First-principles data

Task: estimate the PBEsol+D3(BJ) result for barium gold gallium germanide (BaAu₂GaGe) (I4̄m2, #119).
Answer: atomic volume 21.8 Å^3/atom

Task: estimate the r²SCAN+rVV10+SOC result for the Hf-Sn compound Hf₂Sn (I4/mcm, #140).
Answer: atomic volume 21.8 Å^3/atom

Task: estimate the r2SCAN meta-GGA result for Al₄Se₃O₂ (C2/m, #12).
Answer: atomic volume 16.3 Å^3/atom

Q: What does SCAN give for the Ni-Cu compound NiCu (Pm3̄m, #221)?
A: The atomic volume is 10.7 Å^3/atom.

Q: What does r2SCAN meta-GGA give for antiperovskite Sc3InN (Pm-3m)?
A: The atomic volume is 17.7 Å^3/atom.
Experiment gives Sc3InN (Pm-3m) a volume of 17.60 Å³/atom (diffraction).

Task: estimate the HSE06 hybrid DFT result for barium zirconium titanium nitride (Ba₂ZrTiN₄) (P4mm, #99).
Answer: atomic volume 17.0 Å^3/atom

Q: What does r2SCAN meta-GGA give for the Cr-Ni compound CrNi (P4/mmm, #123)?
A: The atomic volume is 10.8 Å^3/atom.

Task: estimate the MACE-MPA-0 (machine-learned potential) result for cadmium zinc oxide (CdZn₆O₇) (R3m, #160).
Answer: atomic volume 13.0 Å^3/atom

Q: What does PET-OMat-S (machine-learned potential) give for ilmenite NiTiO₃ (R3̄, #148) (remark: not the ground state)?
A: The atomic volume is 10.4 Å^3/atom.
As measured, it has a volume of 10.08 Å³/atom (diffraction).

Task: estimate the HSE06 hybrid DFT result for In₆PSb₅ (C222, #21) (1.5 GPa).
Answer: atomic volume 32.4 Å^3/atom

Q: What does HSE06 hybrid DFT give for barium copper selenide (BaCu₂Se₂) (P3̄m1, #164)?
A: The atomic volume is 23.1 Å^3/atom.
In the lab, BaCu2Se2 (Pnma) shows a volume of 21.75 Å³/atom (diffraction).

Q: What does GGA-PBEsol give for cadmium mercury zinc telluride (CdHgZnTe₃) (Cm, #8)?
A: The atomic volume is 32.0 Å^3/atom.